Task: estimate the DFT (PBE) result for the (001) surface of PdSe2 in Pa-3 (12.4 Å film).
Answer: work function 4.87 eV
In the lab, PdSe2 (puckered pentagonal layered, Pbca) shows a work function of 4.88 eV (film, 20 layers, Kelvin probe force microscopy).

Task: estimate the HSE06@PBE result for trigonal CaFCl in No. 156.
Answer: calculated smallest direct gap 6.743 eV

Q: What does r²SCAN+D3(BJ)-ATM give for a Zn substitutional on Al (next to 2 As and 2 P) in monoclinic GaInAl₂P₃As in No. 8 (1 in 12) (remark: doubtful)?
A: The substitution energy is 1.48 eV.

Q: What does r2SCAN meta-GGA give for the neutral Cu interstitial in rhombohedral tin carbide in No. 160 (32-atom cell, C-rich)?
A: The formation energy is 2.61 eV.

Task: estimate the PBEsol0 result for an In substitutional on Si (site 1 of 7) in rhombohedral GeSi₇ in No. 160 (1 in 28) (remark: doubtful).
Answer: net spin moment of the cell 0.000 μB and largest spin moment on one atom 0.000 μB

Task: estimate the r2SCAN meta-GGA result for a neutral Zr vacancy in tetragonal ZrHf₃N₄ in No. 123 (32-atom cell, from the pure elements).
Answer: formation energy 2.06 eV

Task: estimate the revPBE result for a (100) slab of tungsten phosphide (about 11 Å thick, with N for the outermost P).
Answer: work function 4.53 eV

Q: What does DFT (PBE) give for a (110) slab of orthorhombic ZrGeTe₄ in No. 36 (3.8 Å film)?
A: The surface energy is 0.31 J/m2.

Task: estimate the DFT (PBEsol) result for tetragonal ZrGeSb in No. 129.
Answer: volume 20.6 Å³/atom

Q: What does LAK give for a 2D slab of Ga₂AlIn₃S₃Se₃ (remark: doubtful)?
A: The ionization potential is 6.02 eV.

Q: What does DFT-LDA give for In3Al2P5 in Imm2?
A: The formation energy is -0.38 eV/atom.

Task: estimate the r2SCAN meta-GGA result for a Sb substitutional on Se (site 2 of 4) in trigonal WMoSe₄ in No. 164 (1 in 24) (remark: doubtful).
Answer: net spin moment of the cell 0.231 μB and largest spin moment on one atom 0.037 μB

Task: estimate the r2SCAN meta-GGA result for a (0001) slab of hexagonal Pt₃Pa in No. 194 (5.0 Å film).
Answer: density of states within about 0.2 eV of the Fermi level 0.445 states/eV per atom

Task: estimate the CHGNet 0.3.0 (machine-learned potential) result for a (100) slab of monoclinic Co₂GeSi in No. 4 (8.9 Å film).
Answer: surface energy 0.74 J/m2

Q: What does DFT (PBE) give for a (001) slab of β-AlGaO₃ in No. 12 (22.4 Å film)?
A: The ionization potential is 6.98 eV.

Q: What does HSE06@PBE give for a 2D slab of orthorhombic lead selenide in No. 63 (2 layers)?
A: The calculated smallest direct gap is 1.569 eV.
In the lab, bulk PbSe (rocksalt, Fm-3m) shows a smallest direct gap of 0.29 eV (300 K).

Task: estimate the DFT (PBEsol) result for a (001) slab of orthorhombic MoW₂Si₆ in No. 21 (19.8 Å film).
Answer: surface energy 2.25 J/m2

Q: What does DFT (PBEsol) give for monoclinic Ge₂Si₃ in No. 12?
A: The formation energy is 0.01 eV/atom.

Q: What does DFT (PBE) give for a (001) slab of cubic scandium nitride (4.5 Å film)?
A: The calculated band gap is 0.52 eV.
As measured, bulk ScN (rock salt, Fm-3m) has a band gap of 1.2 eV (ARPES).

Q: What does PET-OMat-S (machine-learned potential) give for a neutral Y-on-Ta antisite defect in M'-yttrium tantalate in No. 13 (24-atom cell, from the pure elements)?
A: The formation energy is 3.94 eV.

Task: estimate the r2SCAN meta-GGA result for a Zn substitutional on Al in cubic Al₄Sb₃As in No. 215 (1 in 16) (remark: doubtful: it includes the strain energy of another functional's geometry).
Answer: substitution energy 0.76 eV

Task: estimate the EAM (force field) result for L12 Ag₃Au.
Answer: volume 16.8 Å³/atom

Q: What does DFT-LDA give for an In substitutional on Cd in cubic perovskite cesium cadmium fluoride (1 in 8)?
A: The substitution energy is 0.47 eV.

Q: What does PBE0@PBE give for a (001) slab of B1 rubidium chloride (9.8 Å film)?
A: The electron affinity is 0.68 eV.
As measured, RbCl (Fm-3m) has an electron affinity of 0.5 eV (film, photoelectric yield with synchrotron radiation).